Computed values

beta-tin by PET-OMat-S (machine-learned potential) => V/N 28.5 Å3/atom [experiment: volume 27.06 Å³/atom (298 K, diffraction)]
Sr₂MgOsO₆ in #225 by DFT-PBE => net magnetization 0.19 μ_B/atom
Li2VNbO6 in R-3 by TPSS (remark: doubtful: it includes the strain energy of another functional's geometry) => ΔEf -2.39 eV atom⁻¹
ordered Mg₀.₄Hg₀.₆O in #44 by SevenNet-l3i5 (machine-learned potential) => G_VRH 19.91 GPa, Hill-averaged Young's modulus 55.67 GPa, Poisson's ratio (Hill) 0.398, longitudinal wave speed cL in a polycrystal 3.927 km s⁻¹, polycrystalline transverse sound velocity 1.615 km s⁻¹, elastic-constant Debye temperature TD 216.4 K
C₅Si in #156, (0001) biaxial strain, ε = +0.75% by DFT-PBEsol => hole effective mass mh* harmonically averaged over directions 0.524 m_0, energy difference ΔE with respect to the unstrained lattice 1.886 meV/atom, average in-plane stress (σxx + σyy)/2 (tensile > 0) 5.765 GPa
layered LiCoO2 in R-3m, +2% biaxial strain in the (0001) plane by PBEsol+U => calculated minimum vertical band gap 2.464 eV
ordered Zr₀.₅Ti₀.₅O₂ in #65, (100) biaxial strain, ε = -0.8% by DFT-PBE (remark: without LO-TO splitting) => ω_max(Γ) 774 cm-1 [experiment: unstrained Zr0.5Ti0.5O2 (alloy, Pbcn): highest zone-centre phonon 799 cm⁻¹ (Raman spectroscopy)]
B-phase vanadium dioxide, sheared by +6.75% between the [010] and [100] axes by DFT (LDA) => density of states N(E) averaged over approximately EF ± 0.4 eV 0.464 states/eV per atom, spin polarisation of the electronic states near the Fermi level 77.60 %, largest local magnetic moment (spin contribution) 1.131 μ_B
AgInCuSn in Pm, at 6 GPa by DFT-PBEsol => lattice constant a 5.368 Å, length of lattice vector b 4.173 Å, unit-cell parameter c 6.512 Å, calculated density 9.222 g/cm3, mean NN distance 2.668 Å, shortest Ag nearest-neighbour distance 2.649 Å
In₂CO in #187 by DFT-PBEsol => V/N 15.7 Å3/atom
CoCuIn₃ in #156 by MACE-MPA-0 (machine-learned potential) => elastic constant C44 38.16 GPa, Poisson's ratio (Hill) 0.309, longitudinal wave speed cL in a polycrystal 4.065 km s⁻¹, polycrystalline transverse sound velocity 2.136 km s⁻¹, elastic-constant Debye temperature TD 268.2 K
Ga₂AlN₃ in #186 by DFT-HSE06 => calculated minimum vertical band gap 3.590 eV [experiment: Ga2AlN3 (alloy, P63mc): band gap 4.09 eV (film, photoluminescence peak)]